DFT results

SrCaRu$_{2}$O$_{6}$ in Imm2; AM05; net magnetic moment μ: 0.25 μB per atom
L10 FeNi, (001) in-plane biaxial strain of +2%, no out-of-plane cell relaxation; EAM (force field); lowest zone-center optical phonon frequency (negative if imaginary): 316.2 cm^-1
CoFe$_{3}$ in C2/m; DFT (PBE); mean Co-site bond distance (CN = 12): 2.470 angstrom
InCu$_{3}$O$_{2}$ in R-3m, (0001) plane strained biaxially by -1.6%; DFT (PBEsol); volume per atom: 15.2 Å³ per atom
CdC$_{6}$ in P6/mmm; PET-OMat-S (machine-learned potential); volume per atom: 18.8 Å³ per atom
ZrW$_{2}$N$_{3}$ in I4/mmm; DFT (PBE); lowest zone-center optical phonon frequency (negative if imaginary): -101.9 cm^-1
K2NaCl3 in P-3m1, +2.4% biaxial strain in the (0001) plane; DFT (PBE); relative change in the (0001) interplanar spacing: -2.157 %
zirconium monosilicide (ZrSi) in Cmmm; DFT (PBE); mean density of states in a window of roughly ±0.2 eV centred on E$_{F}$: 0.474 states/eV per atom; mean Fermi velocity ⟨v$_{F}$⟩: 4.308 10⁵ m/s
zirconium titanate (ZrTiO$_{4}$) in I4$_{1}$/amd, (100) plane strained biaxially by +1.5%; MACE-MPA-0+D3(BJ) (machine-learned potential); elastic strain energy: 6.615 meV per atom; mean biaxial stress (tension positive): 5.369 GPa
ScBN$_{2}$ in Amm2; rVV10; formation energy from the elements: -0.68 eV per atom
BiSb$_{3}$Te$_{6}$, isolated sheet; BLYP (remark: doubtful: it includes the strain energy of another functional's geometry); formation energy from the elements: -0.06 eV per atom
layered lithium cobalt dioxide in R-3m, ε_[0001] = +4.5%, uniaxial; revPBE; volume per atom: 8.8 Å³ per atom [observed: unstrained LiCoO2 (R-3m): volume 8.04 Å³/atom (298 K, diffraction)]